GGA-PBE predicts that the (010) surface of beta-ZrSi (Cmcm) (10.0 Å film) has a density of states N(E) averaged over approximately E<sub>F</sub> ± 0.2 eV of 0.811 states/eV per atom. LAK predicts that WTa (Cmmm, orthorhombic) has a density of states N(E) averaged over approximately E<sub>F</sub> ± 0.4 eV of 0.710 states/eV per atom. GGA-PBE predicts that the (110) surface of L10 FePd (P4/mmm) (7.7 Å film) has a nearest-neighbor distance averaged over all atoms of 2.599 Å, a slab thickness between the outermost nuclei of 5.816 Å and a shortest nearest-neighbor distance of 2.571 Å. GGA-PBE predicts that a sheet of BAs (P-6m2) (2 layers) (remark: doubtful) has an E<sub>vac</sub> − E<sub>VBM</sub> of 4.99 eV. GGA-PBEsol predicts that the MoTi(010) surface (Cmmm, orthorhombic) (4.7 Å slab) (remark: doubtful: it includes the strain energy of another functional's geometry) has a surface formation energy of 2.47 J/m². HSE predicts that the TiSiO<sub>4</sub>(100) surface (Cmmm, orthorhombic) (9.4 Å slab) has a CBM depth below vacuum of 6.49 eV. HSE predicts that the ordered Sn<sub>0.5</sub>Ge<sub>0.25</sub>Si<sub>0.25</sub>(11-20) surface (R3m, rhombohedral) (8.6 Å film with H-terminated surfaces) has a calculated minimum direct energy gap of 1.716 eV. GGA-PBE gives L12 Fe3Pt (Pm-3m) (remark: doubtful) a ⟨v<sub>F</sub>⟩ of 3.081 10⁵ m/s. GGA-PBEsol predicts that the (100) surface of NbNiAl2 (I-4m2) (9.4 Å film) has a vacuum work function of 4.22 eV. GGA-PBE predicts that In<sub>3</sub>P<sub>2</sub>As (I-4m2, tetragonal) has a B<sub>0</sub> of 55 GPa. PBEsol+D3(BJ) gives B1 NaBr a polycrystalline longitudinal sound velocity of 3.669 km/s, a transverse elastic wave velocity in the polycrystal of 2.066 km/s and a θ<sub>D</sub>^el of 235.4 K. In the lab, NaBr (Fm-3m) shows a longitudinal speed of sound of 3.355 km/s (rock salt, 295 K, Hill average of single-crystal elastic constants, ultrasonic pulse), a transverse speed of sound of 1.912 km/s (NaCl structure, polycrystal, derived from elastic constants and density, VRH average) and a Debye temperature of 224 K (NaCl structure, 298 K, from elastic constants). RPBE predicts that a neutral Cd vacancy in HCdOCl (P6<sub>3</sub>mc, hexagonal) (cell size N<sub>atoms</sub> = 32) has a total magnetization of the cell of 2 μ_B and a maximum spin magnetic moment on a single atom of 0.330 μ_B. LDA gives a neutral Co interstitial in Ti3Co20B6 (Fm-3m) (29-atom cell, from the pure elements) (remark: doubtful: it includes the strain energy of another functional's geometry) an E<sub>form</sub> of 1.31 eV. LDA gives Al on the Pb site (6-fold site) in shandite-type Pb<sub>2</sub>Rh<sub>3</sub>Se<sub>2</sub> (site fraction 1/8) (remark: doubtful: it includes the strain energy of another functional's geometry) a ΔE<sub>sub</sub> of -0.44 eV. RPBE predicts that the L10 ZnNi(110) surface (9.4 Å slab) has a density of states N(E) averaged over approximately E<sub>F</sub> ± 0.2 eV of 0.377 states/eV per atom. GGA-PBEsol gives a neutral Ta vacancy (site 1 of 2) in TaMoN2 (P3m1) (32-atom cell) a density of states N(E) averaged over approximately E<sub>F</sub> ± 0.4 eV of 0.410 states/eV per atom. GGA-PBE gives Sc<sub>3</sub>Y<sub>2</sub>N<sub>5</sub> (C2/m, monoclinic) a ΔH<sub>f</sub> of -1.79 eV atom⁻¹. GGA-PBE predicts that the (110) surface of Ti2SiGe (P2/m) (6.8 Å film) has a vacuum work function of 4.25 eV. GGA-PBE gives a neutral P vacancy in ordered Ga<sub>0.5</sub>Al<sub>0.5</sub>P<sub>0.5</sub>Sb<sub>0.5</sub> (P3m1, trigonal) (36-atom supercell, elemental reference states) (remark: doubtful: it includes the strain energy of another functional's geometry) an E<sub>form</sub> of 1.85 eV. r²SCAN gives RuPtGeSi (P21) a ΔH<sub>f</sub> of -0.38 eV atom⁻¹. HSE03 predicts that the ordered Cd<sub>0.5</sub>Zn<sub>0.5</sub>S(11-20) surface (R3m, rhombohedral) (6.0 Å slab) has a CBM depth below vacuum of 3.66 eV. GGA-PBE gives GaScO<sub>3</sub> (C2/m, monoclinic) a ΔH<sub>f</sub> of -2.70 eV atom⁻¹. GFN1-xTB (tight binding) gives Al<sub>3</sub>Ga<sub>2</sub>InP<sub>6</sub> (Cm, monoclinic) a volume of 22.4 Å³/atom. MACE-MPA-0+D3(BJ) (machine-learned potential) predicts that the Ti<sub>2</sub>N<sub>2</sub>O(010) surface (Cmc2<sub>1</sub>, orthorhombic) (12.0 Å slab) has a surface formation energy of 1.48 J/m². PET-MAD-S 1.6 (machine-learned potential) predicts that pyrite-type PdAs<sub>2</sub> has a volume of 18.5 Å³/atom. Experiment gives it a volume of 17.81 Å³/atom (diffraction). SCAN gives GeSi11 (Pmm2) a calculated largest energy gap near the Fermi level of 0.843 eV and a calculated highest occupied to lowest unoccupied eigenvalue gap of 0.843 eV. PBEsol+D3(BJ) gives the (110) surface of zinc-blende InP (F-43m) (8.4 Å film) a CBM depth below vacuum of 4.07 eV. As measured, it has an electron affinity of 4.38 eV (single crystal, (110) face, photoelectric threshold minus gap). GGA-PBEsol gives the AlZr<sub>2</sub>N MAX phase(10-10) surface (14.0 Å slab) a density of states N(E) averaged over approximately E<sub>F</sub> ± 0.2 eV of 0.611 states/eV per atom. LDA gives a neutral Se vacancy (site 2 of 2) in ordered InTe<sub>0.25</sub>Se<sub>0.25</sub>S<sub>0.5</sub> (P3m1, trigonal) (cell size N<sub>atoms</sub> = 48) a calculated highest occupied to lowest unoccupied eigenvalue gap of 0.142 eV. r²SCAN gives SnHfZrSr<sub>3</sub>O<sub>9</sub> (Amm2, orthorhombic) an electron band mass of 0.89 m_e. GGA-PBEsol gives the (110) surface of AlSb (Cmcm) (16.7 Å film) a vacuum work function of 4.69 eV. Experiment gives AlSb (F-43m) a work function of 4.86 eV (single crystal, (110) face, 300 K). GGA-PBEsol gives the bcc Fe(001) surface (12.7 Å slab) (remark: doubtful: it includes the strain energy of another functional's geometry) a surface formation energy of 3.02 J/m². When Fe (δ, Im-3m) is measured, the mean surface energy is 2.22 J/m² (high temperature, near melting point).